Relaxed structures from a DFT study of interstitial Ru in AlF3 (R-3c)

They can include metastable forms and reference structures, such as a clean host or a free molecule. Learned potentials proposed many of the starting structures, and made any amorphous part.

A periodic cell (Al16F48Ru, charge -2), relaxed in r2SCAN with forces of up to 0.46 eV/Å left:
65
Lattice="-4.884 -8.4593 0 -9.768 0 0 -4.884 -2.8198 -8.323" pbc="T T T"
Al -7.377 -7.005 -8.317
Al -4.899 -2.812 -8.267
F -13.644 -7.366 -7.38
F -7.025 -5.521 -7.357
F -8.785 -3.773 -7.392
F -14.416 -9.805 -7.312
F -11.191 -8.081 -7.316
F -8.832 -7.291 -7.262
F -11.79 -5.625 -7.305
F -13.707 -3.991 -7.345
F -9.354 -9.868 -7.18
F -16.105 -7.898 -7.16
F -11.26 -3.258 -7.208
F -6.343 -3.124 -7.227
Al -14.661 -8.347 -6.252
Al -7.49 -4.135 -6.27
Al -9.786 -8.395 -6.217
Al -12.469 -4.54 -5.983
F -8.645 -5.192 -5.409
F -13.208 -8.745 -5.303
F -7.919 -2.672 -5.264
F -10.811 -9.481 -5.199
F -8.332 -8.613 -5.168
F -10.235 -7.026 -5.159
F -15.055 -6.919 -5.241
F -15.639 -9.367 -5.136
F -12.714 -6.194 -5.127
F -12.609 -2.529 -5.126
F -6.395 -4.562 -5.022
F -10.948 -4.516 -5.013
Ru -4.642 -3.566 -4.81
Al -12.298 -9.76 -4.162
Al -7.299 -9.667 -4.083
Al -9.801 -5.596 -4.138
Al -14.224 -5.792 -4.021
F -8.533 -6.548 -3.271
F -13.855 -7.393 -3.154
F -11.762 -8.402 -3.139
F -6.772 -8.331 -3.055
F -9.347 -4.145 -3.134
F -11.228 -2.385 -3.082
F -6.505 -2.37 -3.096
F -8.855 -1.648 -3.133
F -3.805 -1.383 -2.982
F -10.95 -6.085 -2.927
F -6.063 -5.946 -2.94
F -13.114 -5.365 -2.683
Al -4.84 -2.866 -2.381
Al -12.358 -6.966 -2.087
Al -7.256 -6.937 -2.059
Al -9.805 -2.757 -2.076
F -3.473 -3.255 -1.161
F -8.43 -7.939 -1.078
F -7.762 -5.534 -1.084
F -5.894 -3.865 -1.14
F -8.356 -3.074 -1.062
F -5.285 -1.461 -1.086
F -13.263 -8.118 -0.963
F -10.919 -7.483 -1.049
F -10.802 -3.862 -1.041
F -10.266 -1.364 -1.026
F -5.946 -7.34 -0.878
F -12.533 -5.82 -0.604
Al -7.29 -4.154 -0.059
Al -5.054 -0.021 -0.027

A periodic cell (Al38F114Ru, charge -2), relaxed in r2SCAN with forces of up to 0.24 eV/Å left:
153
Lattice="0 0 -12.4844 7.326 9.8692 4.1615 12.21 -1.4099 -4.1615" pbc="T T T"
F 12.634 -0.014 -15.574
Al 12.284 1.448 -14.588
F 11.186 0.387 -13.558
F 11.78 2.842 -13.56
F 6.303 0.32 -13.527
F 8.749 1.041 -13.534
F 13.62 1.066 -13.442
Al 12.258 4.256 -12.556
Al 4.867 0.007 -12.457
Al 9.78 0.013 -12.494
F 8.335 -0.34 -11.46
F 3.266 2.388 -11.482
F 8.447 3.165 -11.523
F 13.242 3.171 -11.499
F 10.843 3.894 -11.455
F 12.642 5.65 -11.471
F 17.468 5.686 -11.496
F 10.781 -1.049 -11.447
F 3.425 -0.384 -11.447
F 5.375 1.341 -11.402
F 10.214 1.406 -11.435
F 15.631 3.955 -11.393
F 15.647 7.403 -11.432
F 18.086 8.134 -11.423
F 6.087 3.725 -11.332
Al 12.2 -1.377 -10.381
Al 4.768 2.839 -10.405
Al 9.794 2.843 -10.422
Al 14.632 2.84 -10.406
Al 12.212 7.05 -10.412
Al 17.069 7.047 -10.399
F 1.969 0.014 -9.35
F 11.77 0.059 -9.362
F 8.756 1.794 -9.367
F 13.608 1.785 -9.358
F 6.293 2.404 -9.366
F 14.154 4.242 -9.382
F 9.31 4.275 -9.424
F 6.301 5.962 -9.357
F 11.159 6.005 -9.389
F 16.04 5.986 -9.374
F 8.718 6.751 -9.353
F 11.804 8.44 -9.351
F 16.672 8.462 -9.353
F 6.905 -0.005 -9.348
F 3.893 1.678 -9.268
F 11.187 2.521 -9.346
F 13.624 6.698 -9.349
F 4.593 3.985 -8.922
Al 9.716 5.672 -8.354
Al 2.438 1.406 -8.295
Al 7.306 1.432 -8.329
Al 12.195 1.45 -8.296
Al 4.851 5.618 -8.314
Al 14.636 5.614 -8.307
F 15.616 4.482 -7.365
F 10.729 4.58 -7.391
F 13.185 0.348 -7.285
F 8.347 0.386 -7.28
F 0.998 1.077 -7.256
F 5.895 1.068 -7.252
F 7.712 2.856 -7.276
F 12.607 2.867 -7.284
F 8.332 5.301 -7.265
F 13.17 5.312 -7.274
F 10.132 7.051 -7.271
F 8.296 8.799 -7.279
F 13.224 8.769 -7.287
F 3.402 0.326 -7.229
F 10.76 1.159 -7.24
F 2.836 2.81 -7.233
F 5.902 4.716 -7.152
F 15.069 7.027 -7.246
Al 12.063 4.277 -6.272
Al 4.868 -0.001 -6.239
Al 9.759 0.066 -6.205
Al 7.299 4.257 -6.201
Al 9.702 8.465 -6.22
Al 14.654 8.472 -6.235
F 10.944 3.191 -5.373
F 14.201 1.433 -5.253
F 11.603 5.76 -5.296
F 6.302 -0.38 -5.225
F 4.455 1.397 -5.197
F 9.261 1.415 -5.152
F 6.28 3.145 -5.209
F 3.843 3.887 -5.205
F 8.683 7.423 -5.157
F 13.604 7.412 -5.2
F 6.259 8.105 -5.174
F 11.146 8.189 -5.196
F 16.098 8.241 -5.183
F 11.182 -0.274 -5.147
F 8.66 3.908 -5.12
F 6.887 5.647 -5.144
F 16.739 5.869 -5.108
F 18.551 7.495 -5.127
F 13.128 3.889 -4.992
Ru 14.919 4.83 -4.819
Al 4.86 2.816 -4.163
Al 12.126 7.089 -4.183
Al 12.186 -1.385 -4.146
Al 9.733 2.839 -4.143
Al 7.21 7.033 -4.061
Al 17.114 7.21 -4.074
Al 15.079 2.578 -4.028
F 10.872 1.823 -3.191
F 3.411 2.442 -3.179
F 12.573 8.505 -3.159
F 2.817 0.006 -3.116
F 7.705 -0.025 -3.146
F 5.886 1.745 -3.127
F 8.357 2.454 -3.079
F 5.27 4.213 -3.143
F 10.177 4.261 -3.129
F 8.308 5.989 -3.09
F 13.065 6.08 -3.097
F 10.686 6.776 -3.133
F 7.7 8.469 -3.074
F 17.634 8.605 -3.099
F 13.427 2.413 -3.025
F 5.842 6.66 -3.031
F 15.73 7.035 -2.977
Al 14.727 5.517 -2.388
Al 2.419 1.433 -2.063
Al 7.306 1.376 -2.084
Al 9.744 5.668 -2.08
Al 4.627 5.25 -1.792
F 13.643 4.553 -1.161
F 3.86 0.982 -1.092
F 6.959 2.801 -1.056
F 16.075 5.155 -1.142
F 11.181 5.328 -1.052
F 14.272 6.976 -1.054
F 1.394 0.348 -1.04
F 4.383 3.587 -0.958
F 8.734 4.608 -1.046
F 9.325 7.07 -1.022
F 11.19 8.798 -1.021
F 16.094 8.824 -1.035
F 8.758 9.556 -1.029
F 6.239 5.265 -0.944
Al 14.639 8.39 -0.056
Al 7.324 4.209 0.012
Al 9.75 8.472 0.014
F 7.733 5.654 1.048
F 10.769 7.401 1.045
F 13.211 8.104 1.024
F 5.887 7.481 1.096
F 8.322 8.124 1.056
F 3.927 4.425 1.515
Al 7.285 7.057 2.089
F 6.88 8.482 3.142

A periodic cell (Al16F48Ru, charge -3, atomic moments summing to 1 μB), relaxed in r2SCAN with forces of up to 0.17 eV/Å left:
65
Lattice="-4.884 -8.4593 0 -9.768 0 0 -4.884 -2.8198 -8.323" pbc="T T T"
Al -9.775 -2.894 -8.306
F -9.395 -9.817 -7.388
F -16.103 -8.14 -7.302
F -11.146 -8.006 -7.305
F -13.744 -7.341 -7.328
F -8.692 -7.346 -7.302
F -11.818 -5.722 -7.329
F -6.821 -5.619 -7.342
F -11.222 -3.235 -7.333
F -6.348 -3.136 -7.293
F -8.78 -3.956 -7.24
F -13.659 -3.761 -7.194
F -14.383 -10.006 -7.139
Al -14.646 -8.455 -6.279
Al -9.777 -8.42 -6.31
Al -12.149 -4.334 -6.296
Al -7.296 -4.246 -6.262
F -10.773 -9.532 -5.251
F -8.322 -8.916 -5.33
F -13.171 -8.768 -5.278
F -15.035 -7.025 -5.267
F -8.225 -5.406 -5.322
F -13.189 -5.339 -5.263
F -10.767 -4.857 -5.347
F -5.82 -4.547 -5.253
F -10.099 -7.101 -5.191
F -7.693 -2.807 -5.224
F -15.634 -9.434 -5.135
F -12.441 -2.882 -5.144
Al -12.192 -9.826 -4.19
Al -14.543 -5.636 -4.217
Al -7.304 -9.816 -4.114
Al -9.64 -5.764 -3.954
F -9.711 -3.663 -3.783
F -7.046 -8.298 -3.199
F -13.514 -6.737 -3.211
F -6.018 -6.015 -3.153
F -4.339 -4.183 -3.2
F -6.288 -2.462 -3.157
F -3.925 -1.728 -3.176
F -11.714 -8.434 -3.144
F -11.24 -5.904 -3.088
F -8.707 -1.567 -3.124
F -9.268 -7.41 -3.008
F -11.286 -2.253 -2.924
Ru -7.837 -4.655 -2.785
Al -12.166 -7.046 -2.082
Al -9.554 -2.915 -2.074
Al -4.841 -2.82 -2.103
Al -7.705 -6.946 -1.977
F -13.209 -8.1 -1.068
F -5.93 -7.447 -1.132
F -12.648 -5.63 -1.051
F -10.781 -3.898 -1.074
F -5.731 -3.9 -1.059
F -3.394 -3.103 -1.066
F -5.361 -1.447 -1.056
F -8.352 -8.412 -1.006
F -10.798 -7.396 -0.963
F -10.24 -1.41 -1.006
F -8.286 -2.58 -0.781
Al -7.537 -4.372 -0.337
F -7.858 -6.296 -0.244
Al -4.931 -8.45 -0.071
Al -12.175 -4.205 -0.041

A periodic cell (Al16F48Ru, charge -2), relaxed in HSE06 with forces of up to 0.18 eV/Å left:
65
Lattice="-4.884 -8.4593 0 -9.768 0 0 -4.884 -2.8198 -8.323" pbc="T T T"
Al -7.376 -7.007 -8.318
Al -4.9 -2.805 -8.267
F -13.641 -7.372 -7.376
F -7.038 -5.518 -7.363
F -8.759 -3.746 -7.404
F -14.425 -9.797 -7.317
F -11.187 -8.071 -7.315
F -8.825 -7.293 -7.259
F -11.807 -5.625 -7.304
F -13.699 -3.962 -7.33
F -9.36 -9.857 -7.185
F -16.106 -7.892 -7.159
F -11.235 -3.261 -7.21
F -6.326 -3.127 -7.212
Al -14.666 -8.349 -6.254
Al -7.489 -4.132 -6.272
Al -9.784 -8.389 -6.218
Al -12.483 -4.567 -5.963
F -8.653 -5.167 -5.408
F -13.218 -8.757 -5.301
F -7.9 -2.674 -5.26
F -10.809 -9.47 -5.199
F -8.335 -8.621 -5.171
F -10.224 -7.018 -5.165
F -15.053 -6.923 -5.244
F -15.646 -9.366 -5.136
F -12.716 -6.206 -5.122
F -12.605 -2.536 -5.113
F -6.39 -4.575 -5.041
F -10.961 -4.527 -5.006
Ru -4.636 -3.574 -4.802
Al -12.297 -9.761 -4.163
Al -7.3 -9.666 -4.084
Al -9.799 -5.591 -4.136
Al -14.224 -5.796 -4.018
F -8.523 -6.534 -3.284
F -11.776 -8.403 -3.144
F -6.785 -8.328 -3.055
F -13.858 -7.383 -3.147
F -9.358 -4.14 -3.131
F -11.224 -2.374 -3.075
F -6.494 -2.362 -3.104
F -8.849 -1.654 -3.128
F -3.806 -1.403 -2.996
F -10.929 -6.103 -2.924
F -6.068 -5.946 -2.935
F -13.093 -5.372 -2.695
Al -4.837 -2.88 -2.387
Al -12.358 -6.966 -2.09
Al -7.264 -6.932 -2.061
Al -9.805 -2.755 -2.071
F -3.478 -3.277 -1.166
F -8.445 -7.926 -1.098
F -7.762 -5.535 -1.079
F -5.907 -3.864 -1.141
F -8.363 -3.079 -1.059
F -5.266 -1.465 -1.08
F -13.278 -8.106 -0.967
F -10.934 -7.505 -1.05
F -10.804 -3.852 -1.038
F -10.256 -1.364 -1.018
F -5.962 -7.349 -0.875
F -12.523 -5.816 -0.606
Al -7.294 -4.155 -0.058
Al -5.056 -0.022 -0.03

A periodic cell (Al16F48Ru, charge -2), relaxed in HSE06:
65
Lattice="-4.884 -8.4593 0 -9.768 0 0 -4.884 -2.8198 -8.323" pbc="T T T"
Al -7.366 -7.006 -8.318
Al -4.872 -2.808 -8.255
F -14.376 -9.743 -7.372
F -13.652 -7.331 -7.358
F -7.033 -5.519 -7.362
F -8.687 -3.695 -7.45
F -11.194 -8.06 -7.302
F -8.826 -7.288 -7.273
F -11.835 -5.617 -7.264
F -13.659 -3.952 -7.315
F -11.159 -3.195 -7.254
F -9.355 -9.841 -7.198
F -16.106 -7.883 -7.155
F -6.273 -3.146 -7.173
Al -14.67 -8.358 -6.261
Al -7.483 -4.131 -6.275
Al -9.777 -8.383 -6.224
Al -12.589 -4.679 -5.879
F -8.713 -5.126 -5.458
F -13.228 -8.772 -5.311
F -7.878 -2.676 -5.256
F -10.803 -9.465 -5.205
F -15.652 -9.404 -5.17
F -8.329 -8.615 -5.182
F -15.08 -6.953 -5.217
F -10.215 -7.014 -5.164
F -12.736 -6.291 -5.075
F -12.654 -2.55 -5.094
F -6.44 -4.625 -5.009
F -11.029 -4.545 -5.004
Ru -4.679 -3.611 -4.771
Al -12.293 -9.754 -4.171
Al -9.81 -5.57 -4.15
Al -7.303 -9.673 -4.103
Al -14.278 -5.84 -3.971
F -8.506 -6.488 -3.303
F -11.788 -8.371 -3.181
F -9.367 -4.115 -3.159
F -6.797 -8.314 -3.089
F -13.911 -7.418 -3.115
F -11.219 -2.353 -3.071
F -6.468 -2.333 -3.108
F -8.833 -1.651 -3.127
F -3.81 -1.413 -3.012
F -10.925 -6.072 -2.926
F -6.068 -5.932 -2.899
F -13.106 -5.412 -2.684
Al -4.837 -2.865 -2.356
Al -12.346 -6.974 -2.088
Al -7.268 -6.933 -2.062
Al -9.799 -2.745 -2.076
F -3.465 -3.29 -1.177
F -8.448 -7.927 -1.147
F -10.902 -7.506 -1.105
F -7.761 -5.542 -1.055
F -5.91 -3.85 -1.12
F -8.355 -3.086 -1.067
F -5.237 -1.475 -1.083
F -13.251 -8.107 -0.954
F -10.795 -3.847 -1.042
F -10.232 -1.367 -1.004
F -5.972 -7.381 -0.871
F -12.493 -5.815 -0.613
Al -9.908 -8.458 -0.054
Al -7.3 -4.147 -0.043

A periodic cell (Al16F48Ru, charge -2), relaxed in DD-RSH-CAM with forces of up to 0.19 eV/Å left:
65
Lattice="-4.884 -8.4593 0 -9.768 0 0 -4.884 -2.8198 -8.323" pbc="T T T"
Al -9.753 -11.25 -8.245
F -14.488 -9.715 -7.392
F -7.188 -5.501 -7.386
F -8.61 -3.532 -7.439
F -11.143 -7.949 -7.31
F -13.604 -7.426 -7.336
F -8.754 -7.393 -7.271
F -11.977 -5.615 -7.259
F -13.598 -3.812 -7.266
F -11.063 -3.264 -7.288
F -9.469 -9.813 -7.21
F -16.05 -7.755 -7.161
F -6.216 -3.233 -7.176
Al -14.692 -8.362 -6.259
Al -7.483 -4.118 -6.284
Al -9.787 -8.365 -6.229
Al -12.636 -4.748 -5.839
F -8.752 -4.985 -5.421
F -13.322 -8.863 -5.28
F -10.873 -9.354 -5.238
F -15.754 -9.341 -5.211
F -8.417 -8.723 -5.166
F -15.026 -6.978 -5.206
F -10.11 -6.97 -5.195
F -7.74 -2.68 -5.234
F -6.431 -4.685 -5.092
F -12.738 -6.344 -5.049
F -11.082 -4.62 -5.008
F -12.639 -2.612 -5.001
Ru -4.693 -3.659 -4.763
Al -12.277 -9.745 -4.178
Al -9.821 -5.551 -4.151
Al -7.326 -9.687 -4.106
Al -14.26 -5.901 -3.946
F -8.484 -6.369 -3.293
F -11.845 -8.377 -3.188
F -6.337 -2.237 -3.157
F -6.927 -8.288 -3.131
F -13.916 -7.448 -3.117
F -9.502 -4.108 -3.141
F -11.144 -2.221 -3.066
F -8.734 -1.746 -3.107
F -10.906 -6.156 -2.961
F -3.768 -1.525 -2.993
F -6.045 -5.998 -2.9
F -13.075 -5.5 -2.688
Al -4.835 -2.876 -2.315
Al -12.322 -6.994 -2.091
Al -7.276 -6.927 -2.077
Al -9.793 -2.726 -2.071
F -8.506 -7.844 -1.183
F -3.528 -3.4 -1.168
F -10.945 -7.616 -1.131
F -5.986 -3.747 -1.118
F -8.416 -3.188 -1.06
F -5.113 -1.478 -1.065
F -7.657 -5.554 -1.037
F -10.855 -3.716 -1.04
F -10.091 -1.354 -0.994
F -13.302 -7.966 -0.929
F -6.036 -7.482 -0.891
F -12.321 -5.778 -0.654
Al -9.881 -8.447 -0.071
Al -2.474 -4.181 0
Al -7.321 -4.15 -0.034

A periodic cell (Al16F48Ru, charge -1, atomic moments summing to 1 μB), relaxed in r2SCAN:
65
Lattice="-4.884 -8.4593 0 -9.768 0 0 -4.884 -2.8198 -8.323" pbc="T T T"
Al -7.324 -7.032 -8.293
Al -9.853 -2.819 -8.292
F -13.639 -4.075 -7.636
F -13.653 -7.425 -7.359
F -11.725 -5.691 -7.353
F -8.797 -3.902 -7.366
F -11.197 -8.152 -7.301
F -16.085 -8.108 -7.258
F -8.763 -7.399 -7.264
F -11.236 -3.279 -7.274
F -6.373 -3.196 -7.346
F -14.295 -9.887 -7.216
F -9.35 -9.904 -7.248
F -6.905 -5.645 -7.242
Al -7.452 -4.21 -6.286
Al -9.769 -8.451 -6.231
Al -14.628 -8.411 -6.225
Al -12.375 -4.557 -6.141
F -15.046 -6.965 -5.26
F -8.524 -5.279 -5.319
F -7.844 -2.739 -5.273
F -12.449 -2.481 -5.31
F -10.772 -9.537 -5.195
F -13.181 -8.768 -5.207
F -10.234 -7.066 -5.184
F -12.712 -6.179 -5.193
Ru -4.494 -3.496 -5.194
F -15.583 -9.357 -5.069
F -8.355 -8.674 -5.118
F -10.863 -4.551 -5.131
F -6.276 -4.558 -5.082
Al -12.216 -9.863 -4.16
Al -14.286 -5.66 -4.247
Al -9.821 -5.636 -4.164
Al -7.278 -9.751 -4.104
F -8.71 -6.662 -3.174
F -11.761 -8.477 -3.09
F -6.195 -6.007 -3.118
F -9.356 -4.223 -3.131
F -11.194 -2.483 -3.147
F -6.283 -2.493 -3.143
F -8.746 -1.751 -3.127
F -6.873 -8.432 -3.024
F -13.631 -6.79 -3.034
F -11.164 -5.987 -3.031
F -3.813 -1.719 -3.046
F -4.303 -4.326 -2.752
Al -7.283 -6.975 -2.098
Al -9.783 -2.812 -2.097
Al -12.203 -7.054 -2.039
Al -4.848 -2.817 -2.031
F -10.279 -1.359 -1.17
F -7.753 -5.593 -1.087
F -8.355 -3.165 -1.073
F -5.337 -1.371 -1.089
F -13.234 -8.093 -1.038
F -8.395 -8.015 -1.033
F -10.813 -7.361 -0.982
F -5.91 -7.341 -0.979
F -12.615 -5.625 -0.994
F -10.791 -3.863 -1.032
F -5.908 -3.861 -1.028
F -3.45 -3.056 -0.898
Al -7.324 -4.237 -0.029
Al -9.787 -0.029 -0.036
